1. S8Sn3V (R-3m, rhombohedral), Sb_{S} center (next to 3 Sn), substituted fraction x = 1/16: PBEsol+DMFT largest long-lived d-shell local moment in the paramagnetic state 0.607 μB, largest instantaneous d-electron local moment 1.897 μB
2. AsHfPd (P-62m, hexagonal), (10-10) slab, t_film = 5.7 Å: r²SCAN surface energy 1.59 J/m2
3. AlAs2B6P5 (Cm, monoclinic): r²SCAN unit-cell parameter a 5.693 Å, unit-cell edge length b 3.287 Å, unit-cell parameter c 19.77 Å
4. Al4Mo2Sc (I4/mmm, tetragonal), (101) slab, t_film = 8.2 Å: HSE calculated electronic band gap 0.00 eV
5. InPt2SbSr (P21/m, monoclinic): r²SCAN cell volume per atom 23.2 Å³/atom
6. AlIr2Mo (P4/mmm, tetragonal): rev-vdW-DF2 DOS within ~0.2 eV of EF 0.310 states/eV per atom, avg. Fermi velocity vF 6.709 10⁵ m/s
7. BaIn3Bi2 (C2/m), (110) surface, 10.6 Å film: GGA-PBEsol surface energy 0.43 J/m2
8. Pb6S2Se3Te (P-1), neutral S vacancy, 36-atom cell: HSE calculated maximum bandgap in the neighbourhood of the Fermi energy 0.544 eV, calculated gap between the highest occupied and lowest unoccupied levels 0.544 eV
9. IrRuScTa (F-43m, cubic), Hf_{Ta} center, substituted fraction x = 1/8: HSE substitution energy E_sub -1.36 eV
10. Cs2NbI6 (Fm-3m): GGA-PBEsol formation energy from the elements -1.17 eV per atom
11. GaLiSe4Zn2 (I-42m, tetragonal): GGA-PBEsol bulk modulus B0 52 GPa
12. Fe4MnNi5 (P4/m, tetragonal), (110) slab, t_film = 3.9 Å: GGA-PBEsol DOS within ~0.2 eV of EF 1.157 states/eV per atom, spin polarisation in the vicinity of the Fermi level -52.35 %, largest atomic spin magnetic moment 3.176 μB
13. TaRu2In (P4/mmm), Zn substituting for In, 1 in 8: HSE (remark: doubtful: it includes the strain energy of another functional's geometry) substitution energy E_sub -0.41 eV
14. Sr2Au4AgGa3 (C222), neutral Ag-on-Au antisite (site 1 of 3), 30-atom cell, from the pure elements: PET-OMat-S (machine-learned potential) ΔEf 0.53 eV
15. GaLa2Ni2 (Cmmm, orthorhombic), (110) slab, t_film = 11.3 Å: GGA-PBEsol WF 2.55 eV
16. BaCdOS (P63mc, hexagonal), (11-20) slab, t_film = 4.2 Å: HSE surface energy 0.47 J/m2
17. CoPt5 (P-62m), (10-10) surface, 12.3 Å film: r²SCAN mean nearest-neighbor separation 2.652 Å, film thickness measured between the outermost atomic centers 10.84 Å, closest atom–atom distance 2.590 Å
18. Sc5Te3 (P63/mcm): GGA-PBEsol bulk modulus B0 77 GPa
19. Ag5La3Zn6 (C2/m, monoclinic), V_{La}× center (18-fold site), 28-site supercell: HSE DOS within ~0.4 eV of EF 0.460 states/eV per atom
20. chalcopyrite MgSb2Sn, (110) slab, t_film = 6.9 Å: MACE-MPA-0 (machine-learned potential) surface energy 0.40 J/m2
21. ZrRuAl (P-62m), (10-10) surface, 21.0 Å film: MS-B86bl DOS within ~0.2 eV of EF 0.675 states/eV per atom
22. AgAl3La12 (P4/mmm, tetragonal), Ga_{Al} center (site 2 of 2), substituted fraction x = 1/6: r²SCAN substitution energy E_sub -0.33 eV
23. Au3Ca4Sb (I4/mmm, tetragonal), V_{Ca}× center, 32-site supercell: r2SCAN+SOC DOS within ~0.4 eV of EF 0.359 states/eV per atom
24. ordered Sn1.5Ge1.5Cl8 (P1, triclinic): HSE mh* (harmonic average over directions) 1.173 mₑ
25. NdO3Sc (Pnma, orthorhombic), (001) slab, t_film = 11.1 Å: rigid-ion Morse (force field) surface energy 1.46 J/m2
26. AtLaNiO6 (P312, trigonal): HSE (remark: doubtful) calculated maximum bandgap in the neighbourhood of the Fermi energy 1.292 eV
27. FeMnNi2Pt2 (P1, triclinic): GGA-PBEsol DOS within ~0.4 eV of EF 1.316 states/eV per atom, largest atomic spin magnetic moment 2.887 μB
28. orthorhombic HgO, Co_{Hg} center, substituted fraction x = 1/16: r²SCAN net spin magnetisation per cell 3 μB, largest atomic spin magnetic moment 2.474 μB
29. TaRuFeAl (F-43m), (110) surface, 17.0 Å film: rMS-RPBEl (remark: doubtful: it includes the strain energy of another functional's geometry) surface energy 2.99 J/m2
30. ordered Sr0.5Ca0.5Ge2O5 (P1, triclinic): HSE optical transition energy (median) 11.73 eV
31. CdO6Rb2Se2 (R-3m, rhombohedral), As_{O} center, substituted fraction x = 1/24: TM calculated maximum bandgap in the neighbourhood of the Fermi energy 1.967 eV, calculated gap between the highest occupied and lowest unoccupied levels 0.665 eV [measured: undoped CdO6Rb2Se2 (R-3m): band gap 4.75 eV (powder, UV-vis diffuse reflectance)]
32. GaRu4Sc5 (P4/mmm, tetragonal), (110) slab, t_film = 9.1 Å: HSE calculated electronic band gap 0.00 eV